First-principles data

LaCrTeO₆ [P3̄1c] | r2SCAN+U | mean atomic volume 13 Å³/atom
Hg₂SnSe₄ [I4̄] | r2SCAN+rVV10 | mean atomic volume 28 Å³/atom; vs expt.: volume 27.55 Å³/atom (diffraction)
Li₃YP₂ [P3̄m1] | r2SCAN+rVV10 | mean atomic volume 16 Å³/atom
BiInS2 [P63/mmc] | r2SCAN+rVV10 | mean atomic volume 25 Å³/atom
GeO2 [C2/m] | HSE | mean atomic volume 10 Å³/atom; vs expt.: GeO2 (P42/mnm): volume 9.26 Å³/atom (diffraction)
GeMoN₄ [R3m] | r²SCAN | mean atomic volume 9 Å³/atom
LiScSe₂ [I4₁/amd], spin-paired calculation | r²SCAN | mean atomic volume 20 Å³/atom
Rb₄Si₅O₁₂ [P4₂/n] | r²SCAN | mean atomic volume 17 Å³/atom
Ca5Sn2Ge2Te3 [P4/mmm] | r²SCAN | mean atomic volume 29 Å³/atom
Ta₄CN [P3̄m1] | r²SCAN | mean atomic volume 14 Å³/atom
orthorhombic YF3 [Pnma] | HSE06+D3 | mean atomic volume 12 Å³/atom; vs expt.: volume 11.95 Å³/atom (diffraction)
K2YScO4 [R-3m] | r²SCAN | mean atomic volume 15 Å³/atom
B₂AsP [R3m] | r2SCAN+rVV10 | mean atomic volume 13 Å³/atom
NaCaTa₂O₆ [Pmn2₁] | r²SCAN | mean atomic volume 12 Å³/atom
LiCd₄AlAs₄ [P4̄2m] | r²SCAN | mean atomic volume 23 Å³/atom
KScS2 [R-3m] | r2SCAN+rVV10 | mean atomic volume 23 Å³/atom; vs expt.: volume 22.76 Å³/atom (292 K, diffraction)
2H-SiC [P63mc] | r2SCAN+rVV10 | mean atomic volume 10 Å³/atom; vs expt.: volume 10.34 Å³/atom (diffraction)
Sc₃ZnAl₇Ge [Cmcm] | r²SCAN | mean atomic volume 17 Å³/atom
HgPo [Pnnm] | r2SCAN+rVV10 | mean atomic volume 36 Å³/atom; vs expt.: HgPo (Fm-3m): volume 30.52 Å³/atom (diffraction)
FeZr₂(PO₄)₃ [R3̄c] | r2SCAN+U | mean atomic volume 14 Å³/atom
Tl4BaTe3 [I4/mcm] | r2SCAN+rVV10 | mean atomic volume 35 Å³/atom
HgZn₂Se₃ [Cc] | r²SCAN | mean atomic volume 25 Å³/atom
K₂NiO₂ [I4/mmm] | r2SCAN+U | mean atomic volume 20 Å³/atom; vs expt.: volume 20.06 Å³/atom (diffraction)
Ba3Sc2O6 [I4/mmm] | r²SCAN | mean atomic volume 17 Å³/atom
ScTa₂N₃ [P6₃/mmc] | r²SCAN | mean atomic volume 11 Å³/atom
Ho₂PdGe₆ [Amm2] | r²SCAN | mean atomic volume 20 Å³/atom
HgS [Pnma] | r2SCAN+rVV10 | mean atomic volume 24 Å³/atom; vs expt.: HgS (F-43m): volume 25.05 Å³/atom (diffraction)
KBaHfWO6 [F-43m] | r2SCAN+rVV10 | mean atomic volume 13 Å³/atom
ZnSiN₂ [I4̄2d] | r²SCAN | mean atomic volume 10 Å³/atom
MgBeSi [F-43m] | r²SCAN | mean atomic volume 15 Å³/atom
beta-FeP₄ | r²SCAN | mean atomic volume 14 Å³/atom; vs expt.: volume 14.55 Å³/atom (diffraction)
AsSe [P21/c] | r2SCAN+rVV10 | mean atomic volume 27 Å³/atom